| Crystal | Space group | System | Functional | Result | measured |
|---|---|---|---|---|---|
| MnCoSn4 | I422 | - | DFT (r2SCAN) | equilibrium crystal shape (ECS) elongation 1; degree of flatness of the equilibrium particle shape 1.05; Wulff area ratio A_{hkl}/A_total for the dominant form 46 %; ⟨γ⟩_Wulff 0.65 J m-2; nanoparticle formation energy (size 5 nm) 0.164 eV atom⁻¹; ECS sphericity 0.93 | - |
| CsIr2Ge2 | I4/mmm | - | DFT (r2SCAN) | crystallographic density Dx 8.80 g/cc; decomposition energy (negative if stable) 22 meV/atom; cohesive energy of the solid 4.85 eV atom⁻¹; DOS at EF 0.54 per eV per atom | - |
| LiLa2YTa2O8F4 | P2/c | - | hybrid DFT (HSE06) | theoretical bandgap 5.9 eV | - |
| CuPtS2 | Pmmm | (001) surface plane, slab: large | RPBE | ΔE_H (RPBE) 0.30 eV; ΔE_S (RPBE) 0.73 eV; ΔE_H* − ΔE_S* (RPBE) -0.44 eV | - |
| Li3BiNi2O6 | Fddd | - | r2SCAN+U | formation energy per atom -1.6 eV atom⁻¹ | - |
| Sc4AlN3 | Pmmn | (010) surface plane | DFT (r2SCAN) | vacuum work function 3.0 eV | - |
| YRu2Sb | Fm-3m | - | r2SCAN+rVV10 | magnetic moment 0.0 Bohr magnetons per atom | - |
| Sr2YS3 | P63/mmc | - | r2SCAN+rVV10 | formation energy per atom -2.4 eV atom⁻¹ | - |
| Zr4Pd3CuPb4 | P-43m | neutral Zr vacancy, Zr-rich | DFT (r2SCAN) | defect formation energy 1.0 eV | - |
| NaCl-type LaO | - | - | r2SCAN+rVV10 | cell volume per atom 17 Å³ per atom | - |
| FeCo | Fd-3m | (100) surface plane | DFT (r2SCAN) | specific surface energy 2.8 J m-2 | - |
| Mg2AuI5 | C2/m | ion: Mn2+ | a hybrid's calculation of manganese's light (HSE06 ΔSCF on r2SCAN+U's structure, scaled to measurement) | Mn²⁺ photoluminescence (PL) energy 1.86 eV | - |
| LaPaO4 | I41/amd | (112) surface | DFT (r2SCAN) | ionization potential 6.3 eV | - |
| Ti7WRu6 | R-3 | (11-20) surface plane | DFT (r2SCAN) | specific surface energy 2.9 J m-2 | - |
| Hf2TaC2N | P63/mmc | - | DFT (r2SCAN) | cell volume per atom 12 Å³ per atom | - |
| KBaGd2ONI4 | C2/m | - | hybrid DFT (HSE06) | theoretical bandgap 1.9 eV | - |
| PbTa2S4 | R32 | - | r2SCAN+rVV10 | cell volume per atom 21 Å³ per atom | - |
| BaPd2Cd2 | I4/mmm | - | DFT-PBEsol | cell volume per atom 23 Å³ per atom | - |
| BaMg3Mo6O16 | R-3m | - | DFT (r2SCAN) | formation energy per atom -2.3 eV atom⁻¹ | - |
| Nd6Cu16Al7 | Fm-3m | - | DFT (r2SCAN) | bulk modulus 89 GPa | - |
| Ti3Pt2CuInSn2 | Imm2 | (010) surface | DFT (r2SCAN) | specific surface energy 1.8 J m-2 | - |
| V3S4 | C2/m | - | DFT (r2SCAN) | crystallographic density Dx 4.01 g/cc; decomposition energy (negative if stable) -33 meV/atom; cohesive energy of the solid 4.99 eV atom⁻¹ | - |
| YZrRe2Os2 | Cmc21 | (010) surface plane | DFT (r2SCAN) | specific surface energy 2.5 J m-2 | - |
| ordered In0.5Al0.5Cl2 | C2/c | - | DFT (r2SCAN) | formation energy per atom -1.6 eV atom⁻¹ | - |
| BeSiN2 | I-42d | - | hybrid DFT (HSE06) | theoretical smallest valence-to-conduction band separation at the same k-point 6.64 eV; crystallographic density Dx 3.15 g/cc | BeSiN2 (wurtzite, P63mc): density = 3.24 g/cm³ (X-ray density) |
| cubic ZnO2 | - | (100) surface plane | DFT (r2SCAN) | ionization potential 5.4 eV | - |
| Sc3ZrCo2Ga2 | Pn-3m | - | DFT (r2SCAN) | shear modulus μ 57 GPa; Young's modulus (Y) 145 GPa | - |
| Hf2ZrGe3Sb2Te | P4/nmm | - | r2SCAN+rVV10 | shear modulus μ 60 GPa; Young's modulus (Y) 141 GPa | - |
| BaB38N38 | P-1 | (-111) surface plane | r2SCAN+rVV10 | specific surface energy 1.7 J m-2 | - |
| Al4Sb2Te3 | Imm2 | - | r2SCAN+D4 | formation energy per atom -0.4 eV atom⁻¹ | - |
| Ti8C3N4 | R-3m | - | DFT-PBEsol | magnetic moment 0.0 Bohr magnetons per atom | - |
| TaNbO5 | P-1 | - | r2SCAN+rVV10 | magnetic moment 0.0 Bohr magnetons per atom | - |